DFT results

Within PBE, tetragonal La2AgCuAs4 (P-4m2) is found to have an atomic volume of 22.0 Å³/atom.

Within PET-OMat-S+D3(BJ) (machine-learned potential), trigonal AlB5N6 (P31m) is found to have an atomic volume of 6.5 Å³/atom.

LaTaN2O (Fmmm) (-2% uniaxial strain along [010]) was studied in r²SCAN, where its atomic volume equals 13.0 Å³/atom.

monoclinic Ti2GaSeS2 (C2) was studied in PET-OMat-S (machine-learned potential), where its atomic volume equals 17.1 Å³/atom.

CeCuZn (Imm2) was studied in SCAN, where its atomic volume equals 19.0 Å³/atom.

tetragonal TlCu4Se3 (P4/mmm) (uniaxial strain ε = -1% along [001]) was studied in LDA, where its atomic volume equals 18.1 Å³/atom.

Within LDA, orthorhombic GaAl2B3N6 (Amm2) (external pressure of 2 GPa) is found to have an atomic volume of 10.5 Å³/atom.

orthorhombic Nb3Mo2CN4 (Amm2) was studied in WC, where its atomic volume equals 10.5 Å³/atom.

Within PET-OMat-S (machine-learned potential), orthorhombic HfTa2Si6 (C222) is found to have an atomic volume of 15.2 Å³/atom.

Within rVV10, TiWN (P3m1) is found to have an atomic volume of 12.5 Å³/atom.

Cs6ZnSnSe6 (Cm) was studied in PBE, where its atomic volume equals 42.3 Å³/atom.

Within PBE, Mg3Zn2O5 (R-3m) (-4.5% biaxial strain in the (0001) plane) is found to have an atomic volume of 9.2 Å³/atom.

orthorhombic ordered Ge0.25Si0.75 (Cmcm) (uniaxial strain ε = +4.5% along [001]) was studied in GFN1-xTB (tight binding), where its atomic volume equals 23.0 Å³/atom.

Within PBEsol, rocksalt mercury selenide (Fm-3m) is found to have an atomic volume of 22.9 Å³/atom. Measurements on HgSe (F-43m) find a volume of 27.98 Å³/atom (diffraction).

Within MACE-MPA-0 (machine-learned potential), cubic NiLi (Pm-3m) is found to have an atomic volume of 11.4 Å³/atom.

rhombohedral CdSnPBi (R3m) was studied in PET-OMat-S (machine-learned potential), where its atomic volume equals 32.9 Å³/atom.

Within GFN1-xTB (tight binding), orthorhombic lead selenide (Cmcm) (remark: doubtful: it relaxed to a cell whose proportions differ from the given one's by over 8%) is found to have an atomic volume of 26.0 Å³/atom. As measured, PbSe (Fm-3m) has a volume of 28.67 Å³/atom (298 K, diffraction).

Within PBEsol, monoclinic FeWSn2 (P21) is found to have an atomic volume of 17.6 Å³/atom.

K2Na3NiO4 (Pmn21) was studied in PBE+U, where its atomic volume equals 16.4 Å³/atom.

B1 rubidium chloride (external pressure of 3 GPa) was studied in SCAN, where its atomic volume equals 31.4 Å³/atom. In the lab, RbCl (Fm-3m) at ambient pressure shows a volume of 35.63 Å³/atom (diffraction).

Within r²SCAN, orthorhombic TaNb3As2P2 (Pmm2) is found to have an atomic volume of 16.7 Å³/atom.

Within r²SCAN+rVV10, 1T-titanium diselenide is found to have an atomic volume of 22.1 Å³/atom. Experimentally, TiSe2 (P-3m1) has a volume of 21.80 Å³/atom (diffraction).

Ni2CuSn (Fm-3m) was studied in PET-MAD-S 1.6 (machine-learned potential), where its atomic volume equals 13.0 Å³/atom. In the lab, it shows a volume of 13.05 Å³/atom (diffraction).

Within SevenNet-l3i5 (machine-learned potential), orthorhombic perovskite rubidium niobate is found to have an atomic volume of 14.5 Å³/atom. Experimentally, RbNbO3 (Amm2) has a volume of 13.63 Å³/atom (300 K, diffraction).

trigonal HfSeS (P-3m1) (+1.5% isotropic strain within the (0001) plane) was studied in PET-MAD-S 1.6+D3(BJ) (machine-learned potential), where its atomic volume equals 24.2 Å³/atom.

trigonal Au4Cu2Pd3In3 (P3m1) was studied in PBE, where its atomic volume equals 20.0 Å³/atom.

Within PBE, elpasolite K2NaFeF6 is found to have an atomic volume of 15.1 Å³/atom.

Within SCAN, β′-AuZn is found to have an atomic volume of 15.4 Å³/atom. When it is measured, the volume is 15.48 Å³/atom (diffraction).

tetragonal ordered Sn0.0625Ge0.0625Si0.875 (P-42m) (uniaxial strain ε = +1.5% along [001]) was studied in r²SCAN, where its atomic volume equals 21.2 Å³/atom.

orthorhombic TiTaAl4 (F222) was studied in EAM (force field), where its atomic volume equals 17.5 Å³/atom.

AlB3N3P (P3m1) was studied in r²SCAN+D3(BJ), where its atomic volume equals 13.1 Å³/atom.

TaNb3P4 (C2) (+0.75% uniaxial strain along [100]) was studied in r²SCAN, where its atomic volume equals 15.9 Å³/atom.